CaSe₃ (space group Pc) | MS-PBEl | hole conductivity effective mass (directional harmonic mean) 0.333 m_e
Ru₂Co₃Ag (space group P4/mmm) | MACE-MPA-0 (machine-learned potential) | E_form 0.27 eV per atom
BeO (space group Pm-3n), at 15 GPa | r²SCAN+D4 | atomic volume 7.7 Å3/atom [observed: BeO (P63mc) at ambient pressure: volume 6.90 Å³/atom (diffraction)]
FeF4 (space group Cmmm), +0.75% uniaxial strain along [100] | r2SCAN meta-GGA (remark: not the ground state) | magnetic moment 0.00 μB per atom
Mg₆S₅Te (space group Cm) | vdW-DF | electron effective mass m* 0.26 m_e
ordered Zr₃In₀.₅Ga₀.₅ (space group Pm3̄) | rev-vdW-DF2 | E_form -0.27 eV per atom
V2WMo (space group Fm-3m), at 6 GPa | r2SCAN meta-GGA | frequency of the lowest Γ-point optical mode (negative values denote imaginary frequencies) 201.1 cm⁻¹
Sc₅AlN₆ (space group Pmmm) | PET-OMAD-S (machine-learned potential) | E_form -1.93 eV per atom
D022 VAl3 (space group I4/mmm), +1% biaxial strain in the (110) plane | r²SCAN-L | atomic volume 14.6 Å3/atom
Al7As2Sb5 (space group R3m), -2% uniaxial strain along [11-20] | DFT (PBEsol) (remark: without LO-TO splitting) | maximum zone-center phonon frequency (no LO-TO splitting) 362 cm⁻¹
SO₂ (space group P1) | rVV10 (remark: without LO-TO splitting) | maximum zone-center phonon frequency (no LO-TO splitting) 1217 cm⁻¹ [observed: SO2 (Aea2): highest zone-centre phonon 1322 cm⁻¹ (infrared absorption)]
Na2GeMoN4 (space group I-4), +1.6% uniaxial strain along [001] | HSE06 hybrid DFT | calculated energy gap 2.82 eV
In₃NAsSb (space group P3m1), +0.5% uniaxial strain along [1-100] | TM | density of states N(E) averaged over approximately EF ± 0.2 eV 0.170 states/eV per atom
wurtzite GaAs, -1.5% biaxial strain in the (11-20) plane | PET-OMAD-S+D3(BJ) (machine-learned potential) | strain energy 4.147 meV per atom | mean in-plane normal stress in the tension-positive convention -2.055 GPa
Zr₂Ru₃In (space group P4/mmm) | HSE06 hybrid DFT (remark: without LO-TO splitting) | maximum zone-center phonon frequency (no LO-TO splitting) 276 cm⁻¹
RbAuH₂I₄ (space group I222) | DFT-LDA | electron effective mass m* 0.31 m_e
TiZrMoIr (space group F4̄3m), on the lattice of TiTaMoIr | HSE06 hybrid DFT | density of states N(E) averaged over approximately EF ± 0.2 eV 0.544 states/eV per atom | Fermi velocity averaged over the Fermi surface 5.139 10⁵ m/s
Rb₂Pd₃Se₄ (space group Fmmm) | HSE06 hybrid DFT | theoretical density 5.288 g/cm3 | average nearest-neighbor distance ⟨dNN⟩ 2.736 angstrom | a-axis length 6.513 angstrom | unit-cell edge length b 11.04 angstrom | cell length c 14.07 angstrom | Rb-site bond length averaged over the 17 nearest neighbours 3.890 angstrom
SrNiAuGa (space group R3m) | HSE03 | density of states N(E) averaged over approximately EF ± 0.2 eV 0.476 states/eV per atom | Fermi velocity averaged over the Fermi surface 6.956 10⁵ m/s
MgZn₂O₃ (space group I4/mmm), at 6 GPa | rigid-ion Morse (force field) | atomic volume 8.9 Å3/atom
Ag₃InGa₂O₆ (space group C2/m) | r2SCAN meta-GGA | E_form -1.35 eV per atom
Mg₂Zn₄Se₃S₂Te (space group P1) | r2SCAN meta-GGA | electron effective mass m* 0.17 m_e
CaLaSi₂ (space group Cmcm) | PET-OMAD-S (machine-learned potential) | atomic volume 24.0 Å3/atom
SrMgO4 (space group C2) | WC | E_form -1.73 eV per atom
scheelite-type CaMoO4 (space group I41/a) | PET-MAD-S 1.6 (machine-learned potential) | atomic volume 13.0 Å3/atom [observed: volume 12.99 Å³/atom (298 K, diffraction)]
LaPtAsO (space group P4/nmm) | HISS+SOC | density of states N(E) averaged over approximately EF ± 0.2 eV 0.266 states/eV per atom
SrAg2S2 (space group P-3m1) | DFT-LDA | electron effective mass m* 0.12 m_e
LiHSe (space group Cc), +1.6% uniaxial strain along [001] | HSE06 hybrid DFT (remark: without LO-TO splitting) | maximum zone-center phonon frequency (no LO-TO splitting) 2387 cm⁻¹
ScRhGa (space group P6̄m2) | HSE06 hybrid DFT | density of states N(E) averaged over approximately EF ± 0.2 eV 0.403 states/eV per atom | Fermi velocity averaged over the Fermi surface 6.090 10⁵ m/s | Voigt–Reuss–Hill shear modulus 40.58 GPa | VRH-averaged elastic modulus E 110.4 GPa | elastic stiffness constant C11 238.2 GPa | elastic stiffness constant C12 170.7 GPa
ordered Cd₀.₄Zn₀.₆S₀.₈Se₀.₂ (space group I4̄m2) | r2SCAN meta-GGA | hole conductivity effective mass (directional harmonic mean) 0.402 m_e
SnSi₅ (space group P3m1), -1.5% biaxial strain in the (0001) plane | SCAN | atomic volume 21.6 Å3/atom
WNbSi₂ (space group P4mm) | AM05 | density of states N(E) averaged over approximately EF ± 0.2 eV 0.418 states/eV per atom | Fermi velocity averaged over the Fermi surface 4.143 10⁵ m/s